Computed values

LiMg6MnO8 (space group P4/mmm), neutral O vacancy (next to 4 Mg and 2 Mn), 32-atom cell by HSE06 => cell spin magnetic moment 8 μB, largest atomic spin magnetic moment 3.525 μB
MnNiTe2 (space group R-3m) by SevenNet-l3i5 (machine-learned potential) => K_0 97 GPa
GaAl2N3 (space group Imm2), (010) surface, 9.4 Å film by PBE+D3(BJ) => calculated E_g 2.25 eV; vs measured: GaAl2N3 (alloy, P63mc): band gap 4.87 eV (film, optical transmittance and reflectance)
monoclinic ordered SnS1.5Se0.5 (space group Cm, #8), nanosheet, 2 layers by r²SCAN+rVV10 => m_h* (harmonic average over directions) 0.467 m_e
orthorhombic PtNiGe2 (space group Pmc21, #26) by PBE => enthalpy of formation -0.39 eV/atom
Ba5Ge3 (space group P4/ncc), neutral Ge interstitial, 32-atom cell by PBEsol => maximum host-atom displacement Δr_max 1.103 Å
NiAs-type chromium antimonide, (11-20) surface plane, 8.0 Å film by PBEsol => magnetic moment 1.50 μB/atom
LaYGeO5 (space group Pc), neutral H interstitial, 32-atom cell by r2SCAN => maximum host-atom displacement Δr_max 0.851 Å